Calculated properties

Compound	Space group	Case	Theory	Remark	Bulk modulus [GPa]	experimental value
AuAlS₂	R3̄m	-	rev-vdW-DF2	-	82	-
LaPt₄Ag	F4̄3m	-	GGA-PBEsol	-	181	-
ScTiNi₄Al₂	P4/mmm	-	HSE	-	156	-
Mg₃Cd₃S₅Se	P3m1	-	GGA-PBEsol	-	57	-
In3RhGa2	Immm	-	MACE-MPA-0 (machine-learned potential)	-	61	-
MgAs2O4	C2/m	-	GGA-PBEsol	-	30	-
Mg3Sc2Os	P4/mmm	-	GGA-PBEsol	-	59	-
Ag₂AlInSeS₃	P1	-	GGA-PBEsol	-	65	-
Ti₆FeRuRh₄	I4/mmm	-	GGA-PBEsol	-	212	-
MgRhCu₂	P4/mmm	-	PET-OMat-S (machine-learned potential)	-	122	-
TaTiW6	P4/mmm	-	GGA-PBEsol	-	280	-
Hf2Zn3Ga	Pmm2	-	MACE-MPA-0 (machine-learned potential)	-	109	-
Ni3In2Sb	P6/mmm	-	MACE-MPA-0 (machine-learned potential)	-	102	-
Li12Sb3As	Pm-3m	-	PET-OMat-S+D3(BJ) (machine-learned potential)	-	39	-
Mg₂SiGeO₆	C2/m	-	revPBE0	-	196	-
NaMg2AlS4	I-42m	-	PET-OMat-S (machine-learned potential)	-	48	-
AgCo₂BO₄	I4̄2m	-	PET-OMat-S (machine-learned potential)	not the ground state	143	-
FePdNi	I4mm	-	r²SCAN	-	188	-
Pb₂CdSn₃Se₆	C2/m	-	PET-MAD-S 1.6 (machine-learned potential)	-	39	-
Au₂SiS₃	Cmc2₁	-	GGA-PBEsol	-	15	-
Cd₃Zn₃S₂Te₄	P3m1	-	PET-OMAD-S (machine-learned potential)	-	49	-
WMoRhCu	Pmmm	-	GGA-PBEsol	-	271	-
Ba₂HFI₂	P4̄m2	-	vdW-DF2	-	26	-
Sr₄AsSe₂I	P2/m	-	B3LYP	-	34	-
NbPd₂Al	P4/mmm	-	SevenNet-0 (machine-learned potential)	-	137	-
InAlPSb	P2221	-	GGA-PBEsol	-	60	-
arsenopyrite (iron arsenic sulfide)	-	at 4.5 GPa	GGA-PBEsol	-	186	FeAsS (P21/c): bulk modulus 123 GPa (powder, synchrotron X-ray diffraction in a diamond anvil cell to 28.2 GPa)
CsLiTe	Pnma	-	GGA-PBEsol	-	13	-
Sc3Pd2Au	P4/mmm	-	GGA-PBEsol	-	122	-
Mg₃ZnGe₈	R3̄m	-	MACE-MPA-0 (machine-learned potential)	-	53	-
GaAl₂P₂Sb	Imm2	-	LDA	-	77	-
CaAgF₄	I4/mcm	-	PET-MAD-S 1.6 (machine-learned potential)	-	79	-